{"compound": "SiO(SeO₃)", "space_group": "Pna2₁", "method": "the Bethe-Salpeter equation (on r2SCAN's bands, from G0W0's gap)", "calculated optical gap (first bright exciton, based on the G₀W₀ band gap) [eV]": 5.01}
{"compound": "Ba₃Al₂HfO₈", "space_group": "P3̄m1", "method": "DFT-r2SCAN", "volumetric mass density [g cm⁻³]": 6.05, "energy above the lowest-energy combination of other phases [meV/atom]": 50, "atomisation energy per atom [eV per atom]": 6.36}
{"compound": "BiHfSbO₄S", "space_group": "P2₁/c", "method": "r2SCAN+rVV10", "electron effective mass for density of states calculations [m0]": 0.35, "hole density-of-states effective mass [m0]": 3.74, "smallest splitting between the lowest and next conduction bands near the conduction band minimum [eV]": 0.25, "lightest principal electron mass [m0]": 0.25, "heaviest principal electron mass [m0]": 0.87, "energy of the lowest opposite-spin conduction state above the conduction band minimum [eV]": 0.00}
{"compound": "Mn₄Ni₃As₄", "space_group": "P4̄3m", "method": "DFT-r2SCAN", "calculated band-gap energy [eV]": 0.0}
{"compound": "monoclinic Cu₂GeS₃", "method": "DFT-HSE06", "calculated band-gap energy [eV]": 1.2, "experimental value": "band gap = 1.65 eV (powder, 295 K, quantum-efficiency edge)"}
{"compound": "pyroxmangite (MnSiO₃)", "method": "r2SCAN+U", "proportion of the positive part of the thermal expansion coefficient α at 300 K cancelled by phonons with Grüneisen parameter γ < 0, from r2SCAN with a Hubbard U correction [%]": 0.00, "average linear thermal expansivity at T = 300 K from a full QHA calculation with r2SCAN+U [×10⁻⁶ K⁻¹]": 6.9}
{"compound": "Na₄WO₅", "space_group": "P1̄", "method": "DFT-r2SCAN", "bulk elastic modulus [GPa]": 55}
{"compound": "ordered Na₀.₅Li₀.₅BC", "space_group": "P6̄m2", "method": "TASK", "calculated band-gap energy [eV]": 1.3}
{"compound": "CaAl₄As₄", "space_group": "P3m1", "method": "DFT-r2SCAN", "volumetric mass density [g cm⁻³]": 3.57, "atomisation energy per atom [eV per atom]": 3.82}
{"compound": "CaAuSi₃(101) slab", "space_group": "I4mm", "method": "DFT-r2SCAN", "surface energy γ [J/m2]": 0.9}
{"compound": "Heusler LuNi₂Sn", "space_group": "Fm3̄m", "method": "linear response in r2SCAN", "EPC constant λ": 0.59}
{"compound": "ZnSb3O8", "space_group": "Immm", "method": "DFT-r2SCAN", "volumetric mass density [g cm⁻³]": 6.47, "energy above the lowest-energy combination of other phases [meV/atom]": 82, "atomisation energy per atom [eV per atom]": 4.15, "DOS at the Fermi level [per eV per atom]": 0.10}
{"compound": "LiCu₂VSe₄", "space_group": "P4̄2m", "method": "DFT-r2SCAN", "volume [Å³/atom]": 22}
{"compound": "Ca₅Al₂Sb₆(041) slab", "space_group": "Pbam", "method": "DFT-r2SCAN", "work function φ [eV]": 4.2}
{"compound": "Ba₂Se₇O₁₆", "space_group": "P1", "method": "DFT-HSE06", "calculated lowest direct bandgap [eV]": 4.63, "calculated electronic band gap Eg with SOC included [eV]": 4.56}
{"compound": "Cu2Ga2Te3Se", "space_group": "C2", "method": "AMSET without the carriers' screening of phonons (r2SCAN's bands fitted to HSE06's, with spin-orbit coupling)", "AMSET-calculated hole mobility μh at 600 K [cm² V⁻¹ s⁻¹]": 82, "Seebeck coefficient calculated with AMSET at 600 K and a hole concentration of 10¹⁹ cm⁻³ [μV K⁻¹]": 363, "AMSET hole mobility along the second-best axis at 600 K [cm² V⁻¹ s⁻¹]": 81, "1/τ_POP (holes, pure crystal, 600 K) [per ps]": 37.7, "POP share of the total hole scattering rate at 600 K (pure crystal) [%]": 91, "hole conductivity σp from AMSET (10¹⁹ holes/cm³, 600 K) [S/cm]": 95}
{"compound": "HgSbAs", "space_group": "R3m", "method": "r2SCAN+rVV10", "bulk elastic modulus [GPa]": 19}
{"compound": "Y₃Au₃Sb₄", "space_group": "I4̄3d", "method": "DFT-r2SCAN", "volume [Å³/atom]": 24, "experimental value": "volume = 23.66 Å³/atom (diffraction)"}
{"compound": "SrAl₂O₄", "space_group": "C2", "method": "r2SCAN+rVV10", "magnetic moment [μB per atom]": 0.0}
{"compound": "PdAl₂", "space_group": "Fm3̄m", "system": "spin-orbit: if heavy", "method": "r2SCAN with the coupling to phonons", "γ (r2SCAN, with SOC correction if any) [mJ/(mol K²)]": 3.68}
{"compound": "ZnAl2SnSb4", "space_group": "I-42m", "system": "(211) surface", "method": "DFT-r2SCAN", "surface energy γ [J/m2]": 0.6}
{"compound": "FeBe4Al", "space_group": "F-43m", "method": "DFT-r2SCAN", "calculated band-gap energy [eV]": 0.0}
{"compound": "Sr₂Cu₇O₉", "space_group": "P2/m", "method": "DFT-HSE06", "highest magnetic moment on any atom [μ_B]": 0.69, "net magnetization [T]": 0.00, "energy of the lowest non-ferromagnetic order relative to the ferromagnetic state [meV per magnetic atom]": -118.5}
{"compound": "BaNbVO₆", "space_group": "Pmc2₁", "method": "DFT-HSE06", "calculated band-gap energy [eV]": 3.0}
{"compound": "Ta₂CuZn₃(101̄0) slab", "space_group": "P6₃/mmc", "system": "alternative termination", "method": "DFT-r2SCAN", "work function φ [eV]": 4.0}
{"compound": "half-Heusler ZrRuTe", "system": "temperature: 300", "method": "r2SCAN+rVV10", "r2SCAN Boltzmann-transport lattice thermal conductivity κl along the best-conducting direction at 300 K [W/m-K]": 19.35, "isotope-pure κph at T = 300 K, averaged over directions (BTE, r2SCAN) [W/m-K]": 21.26, "4-phonon to total scattering rate ratio for heat-carrying modes (phonon BTE, r2SCAN, 300 K) [%]": 4.2, "phonon mean free path at 50% cumulative lattice thermal conductivity at 300 K (BTE, r2SCAN) [nm]": 54.8, "r2SCAN phonon thermal conductivity in the a direction at 300 K from Boltzmann transport theory [W/m-K]": 19.35, "κL along b at 300 K (r2SCAN, phonon BTE) [W/m-K]": 19.35}
{"compound": "LaP3N6", "space_group": "Pa-3", "method": "DFT-r2SCAN", "volume [Å³/atom]": 13}
{"compound": "HfTaSi", "space_group": "I4/mmm", "method": "DFT-r2SCAN", "volume [Å³/atom]": 18}
{"compound": "2H-MoSe2", "space_group": "P63/mmc", "method": "r2SCAN+rVV10", "bulk elastic modulus [GPa]": 48, "experimental value": "bulk modulus = 45.7 GPa"}
{"compound": "Ho₄CSe₃", "space_group": "Cmmm", "method": "DFT-r2SCAN", "volume [Å³/atom]": 22}
{"compound": "Cr₃Rh₂O₁₂", "space_group": "R3̄", "method": "r2SCAN+U with independent particles and r2SCAN+U's gap, at long wavelengths", "static birefringence Δn (IPA)": 0.021, "n(0) (IPA)": 3.06}
{"compound": "SrCaCuSi", "space_group": "R3m", "method": "r2SCAN+rVV10", "remark": "the magnetic order is undecided", "magnetic moment [μB per atom]": 0.1}